Computed values

When tetragonal YbPt5P (space group P4/mmm) is calculated with r2SCAN, the cell volume per atom is 16.1 Å³/atom.
When monoclinic KEuSiS4 (space group P2_1) is calculated with PBE, the heat of formation is -1.30 eV/atom.
When orthorhombic K2NaInBi2 (space group Pmc2_1) is calculated with r2SCAN+rVV10, the theoretical density is 5.20 g/cm³, the energy relative to competing phases is 12 meV per atom, the atomisation energy per atom is 2.29 eV/atom and the N(EF) is 0.02 per eV per atom.
When tetragonal CsPb (space group P4_2/nmc) is calculated with r2SCAN, the cell volume per atom is 51.3 Å³/atom.
When rhombohedral Cs5AgAs2 (space group R-3m) is calculated with r2SCAN+rVV10, the cell volume per atom is 39.1 Å³/atom.
We ran r2SCAN+rVV10 on monoclinic chromium thiophosphate (space group C2/m) and found that its maximum magnetic moment on an individual atom is 2.72 Bohr magnetons, its magnetization is 0.00 T and its energy gain of the FM state over the most stable alternative spin configuration is -1 meV per magnetic atom. Experiment gives CrPS4 (C2/m) an ordered moment of 2.8 μB (for Cr, give or take 0.1, at 3 K, by neutron diffraction, on a powder).
When tetragonal Re2SiAs2 (space group P-4c2) is calculated with r2SCAN+rVV10, the total magnetic moment per atom is 0.00 μ_B/atom.
When triclinic (ClO2F)(ClF) (space group P1) is calculated with r2SCAN+rVV10, the total magnetic moment per atom is 0.00 μ_B/atom.
We ran r2SCAN+rVV10 on triclinic ZrCCl8 (space group P-1) and found that its cell volume per atom is 26.4 Å³/atom.
We ran HSE06 with 35% exact exchange on Cd2Al2Te5 (space group C2) (share: 35) and found that its Eg (HSE06, α = 35%) is 2.63 eV.
When tetragonal BaMn2N2 (space group I4/mmm) is calculated with HSE06, the cell volume per atom is 15.1 Å³/atom.
We ran r2SCAN on tetragonal Ta4VC5 (space group I4/mmm) and found that its maximum magnetic moment on an individual atom is 0.98 Bohr magnetons, its magnetization is 0.00 T, its magnitude of the spin polarization at the Fermi level is 0.0 % and its energy gain of the FM state over the most stable alternative spin configuration is -67 meV per magnetic atom.
When orthorhombic TaI2Cl2 (space group Immm) is calculated with r2SCAN+rVV10, the theoretical min. direct gap is 1.36 eV.
We ran PBE on cubic Mn12Zn3InC4 (space group Im-3m) and found that its theoretical density is 7.20 g/cm³, its energy relative to competing phases is 63 meV per atom, its atomisation energy per atom is 4.20 eV/atom and its N(EF) is 0.63 per eV per atom.
We ran PBE on tetragonal BeSiP2 (space group P-4m2) and found that its theoretical density is 2.45 g/cm³ and its atomisation energy per atom is 4.20 eV/atom.
We ran PBE0 on rhombohedral cesium trifluoride (space group R-3m) and found that its heat of formation is -1.34 eV/atom.